crystal & symmetry & system & method & remark & result & lab value \\
\hline
Hf1 S4 Ti1 & R-3m & - & GGA-PBEsol & - & theoretical density 5.807 g/cc; ⟨d_NN⟩ 2.469 Å; unit-cell parameter a 4.590 Å; cell length c 16.68 Å; average first-shell bond length around the S site 2.804 Å & - \\
cubic perovskite lanthanum scandium oxide & Pm-3m & - & LDA & - & atomic volume 13 Å³ per atom & LaScO3 (Pnma): volume 13.31 Å³/atom (diffraction) \\
Hf3ZrS4Se4 & P3m1 & +1.6% biaxial strain in the (0001) plane & GGA-PBE & - & hole eff. mass (directional harmonic avg.) 0.627 m0 & - \\
C1 Mo1 N1 Nb1 & R3m & -3% biaxial strain in the (0001) plane & GGA-PBE & - & density of states N(E) averaged over approximately E_F ± 0.2 eV 0.363 states/eV per atom; ⟨v_F⟩ 5.468 10⁵ m/s; energy relative to the unstrained structure 35.20 meV atom⁻¹; average in-plane stress (σ_xx + σ_yy)/2 (tensile > 0) -17.26 GPa & - \\
diiron carbide (Fe2C) & Pnnm & no spin & WC & - & calculated electronic band gap 0.0 eV & - \\
Cs2 Li1 P2 V1 & Ibam & - & GGA-PBE & - & unit-cell parameter a 6.119 Å; unit cell dimension b 24.16 Å; cell length c 5.966 Å & - \\
rutile HfO2 & P42/mnm & - & LDA & - & elastic tensor component C33 516.0 GPa; elastic tensor component C44 108.4 GPa; VRH Poisson's ratio 0.305 & HfO2 (phase not stated): Poisson's ratio 0.25 (bulk value) \\
Cd1 O6 Pb5 & - & 2D sheet, on the lattice of CdSn5O6 & GGA-PBE & - & calculated direct gap E_g,dir 2.189 eV & - \\
InGa4As2Sb3 & I-4m2 & +2.4% biaxial strain in the (001) plane & GGA-PBEsol & - & unit-cell parameter a 4.368 Å; cell length c 29.27 Å; theoretical density 5.407 g/cc; ⟨d_NN⟩ 2.598 Å; shortest Ga–neighbor distance in the first coordination shell 2.543 Å; largest Ga–ligand distance in the first coordination shell 2.649 Å & - \\
K1 Nd1 Te2 & R-3m & - & GGA-PBEsol & - & density of states N(E) averaged over approximately E_F ± 0.2 eV 1.665 states/eV per atom; ⟨v_F⟩ 0.542 10⁵ m/s; DOS spin polarization near E_F 99.71 %; largest on-site spin moment 2.984 μB & - \\
half-Heusler NbRuSb & - & - & r²SCAN+SOC & - & G_Hill 73.00 GPa; VRH Young's modulus 193.1 GPa; elastic tensor component C11 281.0 GPa; elastic tensor component C12 131.4 GPa; elastic tensor component C44 71.83 GPa; VRH Poisson's ratio 0.323 & - \\
Au2 Cu1 Ge3 & P-3m1 & - & r²SCAN+D3(BJ) & - & density of states N(E) averaged over approximately E_F ± 0.4 eV 0.333 states/eV per atom & - \\
Ge1 Si7 & Pm & - & GFN1-xTB (tight binding) & - & S-wave velocity of the polycrystalline material 4.150 km s⁻¹; Debye temperature from elastic constants 488.8 K & - \\
orthorhombic perovskite barium metatitanate & - & +2.4% biaxial strain in the (001) plane, other dimensions held & LDA & - & CBM effective mass 0.85 m0 & unstrained BaTiO3 (P4mm): electron mass 6.5 m_e \\
ferroelectric lithium metaniobate & - & - & GGA-PBE & doubtful & CBM effective mass 1.13 m0 & - \\
wurtzite AlAs & P63mc & -2.4% uniaxial strain along [11-20] & HSE06@PBE & - & calculated electronic band gap 2.2 eV & unstrained AlAs (zinc blende, F-43m): band gap 2.2 eV (300 K) \\
As6 Ga1 In5 & P-4m2 & at 0.5 GPa & PBEsol0 & - & calculated electronic band gap 1.1 eV & - \\
Co2 Mo2 Si3 Ti1 & Cmcm & at 4 GPa & PET-MAD-S 1.6 (machine-learned potential) & - & atomic volume 13 Å³ per atom & - \\
In1 O6 Pb2 V1 & Pmm2 & - & rev-vdW-DF2 & doubtful & CBM effective mass 1.75 m0 & - \\
Ga1 In1 Te2 & P4/mmm & - & PW91 & - & compression modulus 44 GPa & - \\
LaFeO3 & Pm-3m & at 3 GPa & PET-OMat-S (machine-learned potential) & - & atomic volume 12 Å³ per atom & LaFeO3 (Pnma) at ambient pressure: volume 12.11 Å³/atom (diffraction) \\
As2 Ga3 Sb1 & P3m1 & - & RPBE & - & lowest zone-center optical phonon frequency (negative if imaginary) 49.33 cm⁻¹ & - \\
Nb1 O10 Sb2 Ta1 & Pm & -2.4% biaxial strain in the (001) plane & GGA-PBEsol & - & CBM effective mass 0.53 m0 & - \\
Bi1 Nb1 O6 Sr2 & P4/mmm & - & GGA-PBE & - & atomic volume 16 Å³ per atom & - \\